Computed values

Compound; Symmetry; System; Functional; Remark; Result; observed
hexagonal ScBeAs (scandium beryllium arsenide); No. 187; -; r2SCAN+rVV10; -; mean atomic volume 15.0 Å³ per atom; -
monoclinic Sr3Li4Ge2N6; No. 12; -; HSE; -; formation energy per atom -0.57 eV/atom; -
In7Ir9S24; C2/m; -; r2SCAN+rVV10; -; "formation energy ΔEcp relative to the most competing phases 53 meV/atom; cohesive energy (E_coh) 4.57 eV/atom"; -
CoFeSe2; P-4m2; temperature: 300; r²SCAN; -; "τ_4ph⁻¹/τ_tot⁻¹ for heat-carrying modes (r2SCAN-BTE, T = 300 K) 19.9 %; thermal-conductivity-weighted median phonon mean free path at 300 K from r2SCAN BTE calculations 142.9 nm"; -
InGeS; P-3m1; carriers: holes; a model fitted to full electron-phonon transport (PBEsol, on bands fitted to HSE06's, with spin-orbit coupling); -; peak directionally averaged thermoelectric power factor for holes, predicted by a model fit to full matrix elements 8.8 μW/(cm K²); -
monoclinic Au2NiGeO4; No. 10; -; r2SCAN+U; without scattering by spins; "a-axis lattice thermal conductivity κ_lat at 300 K (r2SCAN+U, phonon BTE) 14.72 W/m·K; lattice thermal conductivity along the b axis at 300 K (BTE, r2SCAN+U) 18.87 W/m·K; κph ∥ c (300 K, BTE, r2SCAN with Hubbard U) 22.94 W/m·K; largest eigenvalue of κ_lat (r2SCAN+U, phonon BTE, T = 300 K) 23.90 W/m·K; directionally averaged isotopically pure lattice thermal conductivity κ_lat at 300 K from the Boltzmann transport equation with r²SCAN+U 19.45 W/m·K"; -
TlAlP2; I-42d; -; r²SCAN; -; net spin moment 0.00 Bohr magnetons per atom; -
orthorhombic VMgSiO4; No. 62; -; Boltzmann equation in r2SCAN+U; without scattering by spins; "ratio of maximum to minimum directional lattice thermal conductivity at 300 K from the Boltzmann transport equation with r2SCAN+U 2.04; minimum over directions of the lattice thermal conductivity κl at 300 K from Boltzmann transport using r2SCAN with a Hubbard U correction 7.65 W/m·K; average κ_lat (r2SCAN+U, 300 K) 11.8 W/m·K"; -
tetragonal SrNd2BeO5 (strontium neodymium beryllium oxide); No. 140; temperature: 300; Boltzmann equation in PET-OMat, on a structure that the potential relaxed and DFT didn't; -; "fractional contribution of the wave-like channel to κph at T = 300 K from the BTE using a machine-learning potential (MLP) 18.85 %; 4ph share of the total scattering rate of heat-carrying phonons at 300 K (phonon BTE with an ML potential) 18.2 %; phonon mean-free-path at a normalised accumulated thermal conductivity of 0.5 at 300 K (Peierls–Boltzmann equation, ML interatomic potential) 4.3 nm; κ_lat (a axis, 300 K, MLIP-BTE) 2.70 W/m·K; MLIP-BTE κl ∥ b at 300 K 2.70 W/m·K; lattice thermal conductivity κL in the c direction at 300 K from the phonon BTE with a machine learning interatomic potential 3.05 W/m·K"; -
rhombohedral SnS2 (tin sulfide); No. 166; -; HSE06+D3; -; computed band-gap energy 2.16 eV; SnS2 (2H polytype, hexagonal layered, P-3m1): band gap = 2.25 eV (single crystal, 300 K, FTIR optical absorption)
rhombohedral ZnReN3 (zinc rhenium nitride); No. 161; -; HSE; -; computed lowest direct bandgap 2.30 eV; -
rhombohedral Zr2CaO2N2; No. 166; -; rev-vdW-DF2; -; "ρ 4.60 g/cm3; formation energy ΔEcp relative to the most competing phases 36 meV/atom"; -
Zn3Te2Se; Cc; -; r2SCAN's bands fitted to HSE06's (with spin-orbit coupling); -; HSE06 band gap of the underlying bands, including spin–orbit coupling 1.99 eV; -
rhombohedral Sr5Sm2Rh intermetallic; No. 166; -; r2SCAN, for the best-conducting or the mean polarisation; above a zero of ε1 at 0.24 eV that is too damped to count; lowest plasmon energy ħω_p (highest-conductivity or averaged polarization) 8.98 eV; -
MgBe3Se4; I-42m; -; r²SCAN; -; mean atomic volume 19.3 Å³ per atom; -
rhombohedral TlInSe2 (thallium indium selenide); No. 166; -; HSE06+D3; -; formation energy per atom -0.61 eV/atom; -